Relaxed structures from a DFT study of ZnO (P63mc) with Bi on 6.25% of the Zn sites (2.6×10²¹ cm⁻³); periodic array of neutral dopants, at the undoped r2SCAN lattice

They can include metastable forms, forms that only their symmetry keeps from distorting, and reference structures, such as a clean host or a free molecule. Many lattices were held, and may come from another functional.

A doped cell (BiZn15O16), relaxed in r2SCAN on the undoped crystal's lattice:
{"group": "P3m1", "cell": {"a": 6.471, "c": 10.423}, "sites": [["Bi", "1c", "2/3", "1/3", 0.0099], ["O", "1b", "1/3", "2/3", 0.4335], ["O", "1b", "1/3", "2/3", 0.9417], ["O", "1c", "2/3", "1/3", 0.2284], ["O", "1c", "2/3", "1/3", 0.6913], ["O", "3d", 0.1649, 0.3298, 0.1874], ["O", "3d", 0.17, 0.3401, 0.6881], ["O", "3d", 0.3077, 0.1539, 0.9258], ["O", "3d", 0.3295, 0.1648, 0.4486], ["Zn", "1b", "1/3", "2/3", 0.2455], ["Zn", "1b", "1/3", "2/3", 0.7519], ["Zn", "1c", "2/3", "1/3", 0.4979], ["Zn", "3d", 0.1666, 0.3333, 0.9995], ["Zn", "3d", 0.1704, 0.3408, 0.4998], ["Zn", "3d", 0.3197, 0.1599, 0.2622], ["Zn", "3d", 0.3283, 0.1641, 0.7346]]}
